Compound; Symmetry; System; Functional; Remark; Result; lab value
B82 InNi2 (10-10); -; no spin; DFT (PBEsol); perhaps lowered by a distortion; γ_surf 1.4 J/m²; -
mercury cadmium telluride HgCdTe2; R3m, rhombohedral; (01-18) slab; r2SCAN+rVV10; -; γ_surf 0.3 J/m²; -
BCLi; I4/mcm, tetragonal; -; r2SCAN+rVV10; -; formation energy from the elements -0.1 eV/atom; -
scandium germanide Sc4Ge3; I-43d, cubic; -; r2SCAN+rVV10; -; K_0 90 GPa; -
Cd15HfSiTe31Zn16; Cm, monoclinic; -; DFT (r2SCAN); -; K_0 42 GPa; -
rubidium scandium hafnium nitride RbSc2Hf2N5; R-3m, rhombohedral; -; DFT (r2SCAN); -; theoretical direct band gap 2.12 eV; -
Ge3O6Ti; R3, rhombohedral; -; DFT (r2SCAN); -; formation energy from the elements -2.0 eV/atom; -
hafnium nitride Hf7N; P6_3/mmc, hexagonal; (11-22) slab; DFT (PBEsol); -; γ_surf 2.2 J/m²; -
zinc gold oxide ZnAu3O4; R-3m, rhombohedral; -; r2SCAN+rVV10; -; magnetic moment per atom 0.0 μ_B/atom; -
cesium zinc tin selenide Cs2ZnSnSe4; C2/c, monoclinic; -; r2SCAN+rVV10; -; "shear modulus μ 11 GPa; Young's modulus 28 GPa"; -
Al5C3N; P6_3/mmc, hexagonal; -; evGW0; -; theoretical energy band gap 2.8 eV; Al5C3N (alloy, P63/mmc): band gap 2.2 eV
TlSbTe2; R-3m; -; r2SCAN+rVV10; -; K_0 36 GPa; -
Ca4GeSi; P4/mmm, tetragonal; -; DFT (r2SCAN); -; formation energy from the elements -0.6 eV/atom; -
DyAlO3; Pnma; -; hybrid DFT (HSE06); 4f levels left out; theoretical energy band gap 7.5 eV; -
ullmannite-type IrSSb; -; -; r2SCAN+rVV10; -; "density 10.34 g/cm³; energy relative to competing phases -118 meV per atom; cohesive energy per atom 5.05 eV/atom"; density 10.5 g/cm³ (tolovkite)
magnesium scandium hafnium nitride MgScHf2N4; I-4m2, tetragonal; -; DFT (r2SCAN); -; K_0 232 GPa; -
Tl4Sr8PdUNb10O40; P4/m; -; r2SCANh; -; theoretical energy band gap 2.1 eV; -
copper niobium oxide CuNb2O6; P2_1/c, monoclinic; (010) slab; r2SCAN+U+rVV10; -; γ_surf 1.1 J/m²; -
Zn2ZrTiN4; Pc; -; hybrid DFT (HSE06); -; "theoretical direct band gap 4.13 eV; theoretical band gap including spin-orbit coupling 3.63 eV; density 5.30 g/cm³; energy relative to competing phases 29 meV per atom"; -
strontium scandium aluminum nitride Sr3ScAlN4; Pnna, orthorhombic; -; DFT (r2SCAN); -; average volume per atom 17 Å^3/atom; -
L12 Co3Nb; -; -; DFT (r2SCAN); -; "energy relative to competing phases 61 meV per atom; D(E_F) 0.67 per eV per atom"; -
BaO2TeZr (110); P4mm, tetragonal; -; DFT (r2SCAN); -; γ_surf 0.3 J/m²; -
La2OSc2SiSn; C2/m, monoclinic; -; DFT (r2SCAN); -; "largest site-resolved magnetic moment 0.21 μB; magnetic polarization J 0.12 T; spin polarization ratio at the Fermi energy (absolute value) 27 %"; -
barium tantalum oxide BaTa2O6; Pbam, orthorhombic; -; DFT (r2SCAN); -; "density 7.93 g/cm³; energy relative to competing phases -47 meV per atom; cohesive energy per atom 7.17 eV/atom"; BaTa2O6 (hexagonal, P6/mmm): density 7.65 g/cm³ (experimental density)
As8CaCo3O16; P-4b2, tetragonal; -; r2SCAN+U; -; "shear modulus μ 20 GPa; Young's modulus 54 GPa"; -
Hf3SSe; P4/nmm, tetragonal; -; r2SCAN+D4; -; "density 10.71 g/cm³; energy relative to competing phases 71 meV per atom; D(E_F) 0.30 per eV per atom"; -
C2O6Sc7; Fm-3m, cubic; -; DFT (r2SCAN); -; average volume per atom 12 Å^3/atom; -
holmium chromium oxide Ho2CrO6; C2/c, monoclinic; -; DFT (r2SCAN); -; average volume per atom 12 Å^3/atom; -
scandium aluminum tungsten oxide ScAlW3O12; P2_13, cubic; -; hybrid DFT (HSE06); -; theoretical direct band gap 5.94 eV; -
lithium praseodymium aluminum oxide Li2PrAlO4; I-42m, tetragonal; -; the Hubbard-I limit (on PBEsol, with multiplets scaled to measurement); -; "f-ion oxidation state (Hubbard-I) 3; valence-band-to-f charge-transfer energy in the Hubbard-I approximation 5.6 eV"; -
Te4S5; C2; interstitial H; r2SCAN+rVV10, against HSE06's band edges; -; "ionisation energy of the defect's deepest level with respect to the closer band edge 0.79 eV; donor ionization energy ΔE_D from the conduction band edge 0.80 eV; acceptor CTL w.r.t. VBM 0.98 eV; formation energy of H_i⁺ at the VBM 0.41 eV"; -
zirconium gallium antimonide Zr2GaSb3; P-4m2, tetragonal; -; DFT (r2SCAN); -; "density 7.57 g/cm³; energy relative to competing phases -23 meV per atom; cohesive energy per atom 4.30 eV/atom; D(E_F) 0.32 per eV per atom"; -